compound & symmetry & case & method & remark & computed E$_g$ [eV] & lab value \\
\hline
MoSi2-type Zr$_2$Pd & I4/mmm & - & OFR2 & - & 0.00 & - \\
TiCuAl2 & P4mm & - & r2SCAN & - & 0.00 & - \\
LaScS2 & R3m & on the lattice of LaYS2 & AM05 & - & 0.00 & - \\
ZrPdSi & P-6m2 & - & LDA & - & 0.00 & - \\
In$_5$NP$_2$As$_2$ & R3m & at 1 GPa & HSEsol & - & 0.00 & - \\
Cd$_3$HgSTe$_3$ & Pm & at 6 GPa & r2SCAN & - & 0.72 & - \\
MgCdHg$_2$Se$_4$ & I$\bar{4}$2m & +0.8% uniaxial strain along [100] & evGW0@r2SCAN & - & 0.98 & - \\
HfPtCu$_2$ & P4/mmm & - & HSE06 & - & 0.00 & - \\
Y$_2$S$_3$ (yttrium sulfide) & C2/c & - & r2SCAN+D3(BJ) & - & 2.14 & Y2S3 (monoclinic, P21/m): band gap = 2.58 eV \\
BaMgSbF & P4/nmm & - & DSH & - & 2.09 & - \\
Lu$_2$Ga & I4/mmm & - & HSE06 & - & 0.00 & - \\
ScTiRe$_4$ & F$\bar{4}$3m & on the lattice of ScTiMn4 & LDA (VWN) & - & 0.00 & - \\
B20 ruthenium monosilicide & - & - & HISS & - & 0.99 & band gap = 0.31 eV (activated resistivity) \\
SbBiTeSe$_2$ & Cm & - & rVV10 & - & 0.42 & SbBiTeSe2 (phase not stated): band gap = 0.3 eV (single crystal, approximate, bulk gap of topological insulator) \\
ZrAuGa & F$\bar{4}$3m & - & HSE06 & - & 0.91 & - \\
double perovskite Ba$_2$ScNbO$_6$ & - & - & PBEsol & - & 2.75 & - \\
CsSnCl$_3$ (cesium tin chloride) & I4/mcm & on the lattice of CsSnBr3 & rSCAN & - & 1.68 & CsSnCl3 (Pm-3m): optical gap = 2.83 eV (at room temperature, by diffuse reflectance, on a powder) \\
CdAlGaSe$_3$Te & P1 & -1.5% biaxial strain in the (100) plane & SOGGA11-X & - & 4.20 & - \\
Ag3AlGa2O6 & C2/m & +2% uniaxial strain along [001], other dimensions held & BLYP & - & 0.94 & - \\
Na2CaHfTe4 & P2/m & at 8 GPa & r2SCAN & - & 0.19 & - \\
ordered Hf$_{0.5}$Ti$_{0.5}$O$_2$ & P2/c & on the lattice of HfZrO4 & LAK & - & 3.10 & Hf0.5Ti0.5O2 (orthorhombic, Pbcn): optical gap = 3.42 eV (film, annealed, indirect allowed transition, XPS Hf:Ti 0.38:0.62, optical absorption) \\
Si$_2$N$_2$O (disilicon dinitride oxide) & Cc & - & DD-r2SCANH & - & 8.15 & - \\
F (fluorine) & P6$_3$/m & at 4 GPa & LMBJ & - & 9.15 & - \\
Rb$_2$HgBi & Cmcm & - & HSE06 & - & 0.00 & - \\
YNi$_2$GeSb & I4mm & - & PBEsol & - & 0.00 & - \\
Cs$_2$TeCl$_4$I$_2$ & I4/m & - & DD-r2SCANH & - & 3.09 & - \\
Ta$_2$V$_2$CN & P3m1 & on the lattice of Ta2Nb2CN & HSE06 & - & 0.00 & - \\
Pb$_8$SSe$_6$Te & Cmmm & - & HISS+SOC & - & 0.25 & - \\
ecandrewsite (zinc metatitanate) & - & +2.4% biaxial strain in the (0001) plane & HSE06 & - & 4.69 & unstrained ZnTiO3 (R-3): band gap = 3.1 eV \\
Hf$_2$TaNbGe$_2$ & Immm & +4.5% shear strain between [001] and [010] & r2SCAN & - & 0.00 & - \\
CaYIr$_4$ & F$\bar{4}$3m & +2% biaxial strain in the (001) plane & HISS & doubtful: the cell isn't fully relaxed & 0.00 & - \\
AlB$_2$P$_3$ & P3m1 & -1.5% uniaxial strain along [0001] & HSEsol & - & 0.90 & - \\